First-principles data

Formula & Space group & Functional & Volume per atom [Å3/atom] & lab value \\
\hline
triclinic YNiNbO$_{5}$ & P$\bar{1}$, No. 2 & r2SCAN+U & 11.9 & - \\
monoclinic Mg$_{2}$Ta$_{2}$O$_{5}$ & C2/m, No. 12 & r²SCAN & 10.7 & - \\
monoclinic Ti$_{2}$MoCr & P2$_{1}$/m, No. 11 & r²SCAN & 15.6 & - \\
GaTiSbO6 & Imm2 & r2SCAN+rVV10 & 10.6 & - \\
orthorhombic beryllium orthosilicate (Be$_{2}$SiO$_{4}$) & Pmn2$_{1}$, No. 31 & r²SCAN & 8.8 & Be2SiO4 (R-3): volume = 8.75 Å³/atom (298 K, diffraction) \\
Sc3B & Pnma & r²SCAN & 19.0 & - \\
monoclinic Mg$_{2}$Fe$_{2}$Se$_{5}$ & C2/m, No. 12 & r2SCAN+rVV10 & 23.2 & - \\
triclinic Ti$_{8}$OsCu$_{2}$Te & P$\bar{1}$, No. 2 & HSE06+D3 & 15.1 & - \\
NiFe2O4 & I212121 & HSE & 10.4 & - \\
trigonal Al$_{2}$SeO$_{6}$ & P321, No. 150 & HSE & 8.8 & - \\
tetragonal Zn$_{2}$GeN$_{2}$ & I4$_{1}$/amd, No. 141 & r²SCAN & 12.9 & - \\
LaAu3O6 & P21/c & r²SCAN & 14.3 & - \\
triclinic Zr$_{3}$B$_{2}$P$_{8}$O$_{24}$F$_{10}$ & P$\bar{1}$, No. 2 & r2SCAN+rVV10 & 13.4 & - \\
CrCoIrPdPtZn3 & P4/nmm & r²SCAN & 13.3 & - \\
monoclinic SrCoAs$_{2}$O$_{7}$ & P2$_{1}$/c, No. 14 & r2SCAN+U & 13.8 & volume = 13.77 Å³/atom (297 K, diffraction) \\
Hf2Mn3Al & R-3m & r²SCAN & 16.3 & - \\